Calculated properties

Compound & Space group & Case & Functional & Remark & Result & expt. \\
\hline
Cs2NiBr5 & I4mm & - & DFT (LDA) & - & net spin moment 0.12 Bohr magnetons per atom & - \\
tin hafnium tantalum sulfide SnHfTa2S8 & P2/m & - & r2SCAN+D3(BJ) & - & lowest ω_opt(Γ) (< 0 if imaginary) 24.83 cm^-1 & - \\
cristobalite-type aluminum orthophosphate & I-4 & +0.75% [100] uniaxial strain & DFT-PBEsol & - & cell volume per atom 15.9 Å3/atom & unstrained AlPO4 (P3121): volume 12.89 Å³/atom (diffraction) \\
barium palladium oxide BaPdO3 & P63mc & uniaxial [11-20] strain of +2.4%, laterally clamped & r2SCAN+D3(BJ)-ATM+SOC & - & computed lowest direct bandgap 2.082 eV & - \\
hafnium tantalum zirconium silicide HfTaZrSi6 & P2 & - & DFT-r2SCAN & - & electronic DOS in a window of about ±0.2 eV centered on the Fermi energy 0.251 states/eV per atom & - \\
HfPdCu intermetallic & I4mm & - & PET-MAD-S 1.6 (machine-learned potential) & without LO-TO splitting & maximum zone-center phonon frequency (no LO-TO splitting) 190 cm^-1 & - \\
ruthenium nickel silicide RuNi3Si2 & P4mm & - & DFT-r2SCAN & - & density 7.946 g/cm3; mean distance to the closest neighbouring atom 2.292 Å; lattice constant a 3.402 Å; c 6.020 Å; mean bond length between the Ru site and its 13 nearest neighbours 2.707 Å & - \\
cesium rubidium lithium sulfide CsRbLi2S2 & P4mm & - & DFT-HSE06 & - & Θ_D (elastic) 231.2 K & - \\
ordered Ge0.5Si0.5O2 & Cmmm & applied [001]–[100] shear of +1.5% & PET-OMat-S+D3(BJ) (machine-learned potential) & - & average lattice thermal conductivity at room temperature 48.52 W m⁻¹ K⁻¹; mean κ_lat of the monoisotopic crystal at room temperature 50.77 W m⁻¹ K⁻¹ & - \\
LaYNb4Ru6 intermetallic & I4/mmm & - & DFT-HSE06 & - & formation energy per atom -0.41 eV atom⁻¹ & - \\
ordered In0.75Ga0.25N & P-43m & - & MACE-MPA-0 (machine-learned potential) & - & cell volume per atom 14.9 Å3/atom & - \\
MgZn3Se2Te2 & Cm & - & GLLB-SC & - & CBM effective mass 0.17 mₑ & - \\
niobium arsenide (NbAs) & I41md & +2.4% equibiaxial strain in (100), other strain components zero & DFT-r2SCAN & - & lowest ω_opt(Γ) (< 0 if imaginary) 138.6 cm^-1 & - \\
calcium osmium arsenide CaOs2As2 & I4/mmm & - & DFT-PBEsol & - & electronic DOS in a window of about ±0.2 eV centered on the Fermi energy 0.333 states/eV per atom; arithmetic mean of the Voigt and Reuss shear moduli 62.95 GPa; VRH-averaged elastic modulus E 160.7 GPa; elastic stiffness c11 256.9 GPa; elastic stiffness c12 98.10 GPa; elastic stiffness c13 67.00 GPa & - \\
CuAgSn intermetallic & R-3m & - & DFT-PBEsol & - & electronic DOS in a window of about ±0.2 eV centered on the Fermi energy 0.306 states/eV per atom; arithmetic mean of the Voigt and Reuss shear moduli 24.60 GPa; VRH-averaged elastic modulus E 67.64 GPa; elastic stiffness c11 146.3 GPa; elastic stiffness c12 79.22 GPa; elastic stiffness c13 60.54 GPa & - \\
Hf5Se & C2/m & on the lattice of Hf5Te & DFT-PBEsol & - & electronic DOS in a window of about ±0.2 eV centered on the Fermi energy 1.048 states/eV per atom & - \\
Ti2PtCuAl4 & Amm2 & - & DFT-r2SCAN & - & electronic DOS in a window of about ±0.2 eV centered on the Fermi energy 0.677 states/eV per atom & - \\
Ta2Co & I4/mcm & -3% biaxial strain in the (001) plane & BEEF-vdW & without LO-TO splitting & maximum zone-center phonon frequency (no LO-TO splitting) 314 cm^-1 & - \\
MoP & Cmcm & - & DFT (LDA) & - & electronic DOS in a window of about ±0.2 eV centered on the Fermi energy 0.596 states/eV per atom; mean magnitude of the group velocity on the Fermi surface 5.002 10⁵ m/s & - \\
Ga5N4P & Imm2 & - & DFT-r2SCAN & - & formation energy per atom -0.48 eV atom⁻¹ & - \\
BeZn2Se3 & Imm2 & - & DFT-r2SCAN & - & formation energy per atom -0.86 eV atom⁻¹ & - \\
orthorhombic CuGeO3 & Pmma & +1% biaxial strain in the (001) plane & r2SCAN+D3(BJ) & not the ground state; without LO-TO splitting & maximum zone-center phonon frequency (no LO-TO splitting) 867 cm^-1 & unstrained CuGeO3 (orthorhombic, Pmma): highest zone-centre phonon 880 cm⁻¹ (powder, 300 K, FT-Raman spectroscopy) \\
magnesium indium gallium sulfide MgInGa4S8 & F-43m & -3% [111] uniaxial strain & DFT-PBEsol & - & lowest ω_opt(Γ) (< 0 if imaginary) 63.36 cm^-1 & - \\
AgTlGeF6 & P312 & -1.5% biaxial strain in the (0001) plane & DFT-r2SCAN & - & lowest ω_opt(Γ) (< 0 if imaginary) -38.49 cm^-1; one-third of the trace of the high-frequency dielectric tensor 2.350; direction-averaged n(0) 1.533; optical anisotropy Δn (n_e − n_o) -0.018 & - \\
Pd3In intermetallic & Pm-3m & +1% [001] uniaxial strain & PET-OMAD-S (machine-learned potential) & without LO-TO splitting & maximum zone-center phonon frequency (no LO-TO splitting) 202 cm^-1 & - \\
lithium selenogallate (LiGaSe2) & P-4m2 & - & PET-MAD-S 1.6 (machine-learned potential) & without LO-TO splitting & maximum zone-center phonon frequency (no LO-TO splitting) 368 cm^-1 & - \\
LaIrGa3 intermetallic & I4mm & - & DFT-PBEsol & - & formation energy per atom -0.67 eV atom⁻¹ & - \\
ordered Cd0.4Zn0.6Te & I-4m2 & - & DFT-HSE06 & - & formation energy per atom -0.60 eV atom⁻¹ & - \\
LuMoO4I & C2/m & - & DFT-r2SCAN & doubtful & orientationally averaged effective hole mass (harmonic average) 0.773 mₑ & - \\
CdZnHg2SeTe3 & Cm & - & optB88-vdW & - & cell volume per atom 33.7 Å3/atom & - \\
Mg5Sc3 intermetallic & I4/mmm & - & PET-OMAD-S (machine-learned potential) & - & lowest ω_opt(Γ) (< 0 if imaginary) 115.3 cm^-1 & - \\
TiAl4 & I4/m & - & DFT-r2SCAN & - & ρλ product along [001] 20.45 10⁻¹⁶ Ω m² & - \\